Formula  Symmetry  Case  observed  Theory  Remark  Result
germanium disulfide (GeS2)  -  sheet, +0.8% biaxial strain in its plane  -  GGA-PBEsol  -  lowest optical phonon at the zone centre (negative if imaginary) 120.8 cm⁻¹
ordered GaSe0.5S0.5  #186  +0.75% biaxial strain in the (0001) plane  -  PBE+D3(BJ)  -  strain normal to the (0001) plane -0.377 %
Ti2AlN  P63/mmc  -0.8% biaxial strain in the (0001) plane  -  GGA-PBE  -  strain normal to the (0001) plane 0.504 %
GaAlN2  R-3m  +1% biaxial strain in the (0001) plane  -  PW91  -  calculated band gap 2.19 eV
HfPtSe4  #12  -  -  HSEsol  -  calculated band gap 0.48 eV
wurtzite ZnSe  P63mc  -  band gap 2.87 eV (at 15 K, by transmission spectroscopy, on a single crystal)  HSE06@PBE  -  calculated band gap 2.15 eV
TaMoCo6  #123  -  -  EAM (force field)  -  volume 12.3 Å³ per atom
AlB3N2P2  -  sheet, -1.5% biaxial strain in its plane  -  GGA-PBE  doubtful  electron affinity 3.67 eV
BaAg2ZrTe4  #35  at 1 GPa  -  HSE06@PBE  -  calculated band gap 1.74 eV
ordered AlP0.75As0.25  #160  -  -  r²SCAN+D3(BJ)  -  volume 20.8 Å³ per atom
V8Al2C3N3  #156  -  -  GGA-PBE  -  density 5.338 g/cm³; mean distance to the nearest neighbour 2.112 Å; lattice constant a 2.925 Å; lattice constant c 22.66 Å; mean distance from the V site to its first shell of neighbours 2.046 Å
NaCuCl2  #166  -  -  GGA-PBEsol  -  volume 18.4 Å³ per atom